cubic KBH4 (F-43m), uniaxially strained by -1% along [110]
functional: GGA-PBE
directional harmonic mean hole mass ⟨1/mh*⟩⁻¹: 1.652 m₀
energy difference ΔE with respect to the unstrained lattice: 0.130 meV/atom
σ (uniaxial, tension positive): -0.209 GPa

ZrPdSn (F-43m)
functional: HSE06 hybrid DFT
calculated Eg (direct): 1.435 eV

rock-salt TiN (Fm-3m), at 12 GPa
functional: GGA-PBE
remark: without LO-TO splitting
highest Γ-point phonon frequency: 550 cm-1

SnCO4 (C2/m)
functional: r2SCAN meta-GGA
volume: 13 Å³/atom

Hg2SnSe2Te (P3m1), under 1.5 GPa
functional: GGA-PBE
electronic density of states near the Fermi level (within about 0.2 eV): 0.264 states/eV per atom

YScAl4N6 (Cm), at the lattice parameters of YScGa4N6
functional: GGA-PBEsol
CBM effective mass: 0.86 m₀

TaNb3C4 (Pm-3m)
functional: SevenNet-0 (machine-learned potential)
incompressibility: 303 GPa

Au2WS4 (C2/m)
functional: rev-vdW-DF2
volume: 24 Å³/atom

2H-WSe2, +1.5% equibiaxial strain in (0001)
functional: PBE+D3(BJ)
strain component in the direction normal to (0001): -0.562 %

CeHf3Si4 (Pm), uniaxially strained by +0.5% along [100]
functional: GGA-PBEsol
volume: 18 Å³/atom

Mo2Fe2NiSi4 (P3m1)
functional: MACE-MPA-0 (machine-learned potential)
single-crystal elastic constant C44: 37.86 GPa

WZ GaAs, under 0.5 GPa
functional: GGA-PBE
volume: 24 Å³/atom
observed: GaAs (F-43m) at ambient pressure: volume = 22.59 Å³/atom (diffraction)

Cd2PI (P3m1), uniaxially strained by +2% along [11-20]
functional: GGA-PBEsol
energy difference ΔE with respect to the unstrained lattice: 1.638 meV/atom
σ (uniaxial, tension positive): 0.910 GPa

InGaAsSb (Pmm2)
functional: PET-OMAD-S (machine-learned potential)
volume: 28 Å³/atom

Al2O3 (R3m)
functional: PBE+D3(BJ)
calculated band gap Eg: 4.2 eV
observed: Al2O3 (sapphire, R-3c): band gap = 9.0 eV

W2Se3Te, sheet, -1.5% uniaxial strain in its plane, at right angles to a shortest lattice vector
functional: HSE06@PBE
calculated Eg (direct): 1.995 eV

rock-salt ScP (Fm-3m), at 8 GPa
functional: GGA-PBE
volume: 17 Å³/atom
observed: ScP (Fm-3m) at ambient pressure: volume = 18.74 Å³/atom (diffraction)

PbTiCl3I3, free-standing 2D crystal, biaxial in-plane strain ε = -1.6%
functional: GGA-PBEsol
calculated Eg (direct): 1.243 eV

In4Ga4SSe7 (P3m1)
functional: PBE+D3(BJ)
directional harmonic mean hole mass ⟨1/mh*⟩⁻¹: 0.214 m₀

rock-salt LaTe (Fm-3m)
functional: GGA-PBEsol
cell parameter a: 6.390 Å
mass per unit volume: 6.784 g/cm3
avg. NN distance rNN: 3.195 Å
observed: a = 6.43 Å (NaCl structure, X-ray powder diffraction), density = 6.68 g/cm³ (cubic, theoretical density)

Co2Si (Fm-3m), FM state
functional: revPBE
largest atomic spin magnetic moment: 0.268 μB

HfSnPtSe6 (P3m1), uniaxially strained by +2% along [1-100]
functional: PBE+D3(BJ)
volume: 23 Å³/atom

AuBSe2 (P3m1)
functional: r2SCAN meta-GGA
electronic density of states near the Fermi level (within about 0.2 eV): 0.271 states/eV per atom

Zr5C2N3 (C2/m)
functional: SevenNet-0 (machine-learned potential)
formation energy per atom: -1.4 eV per atom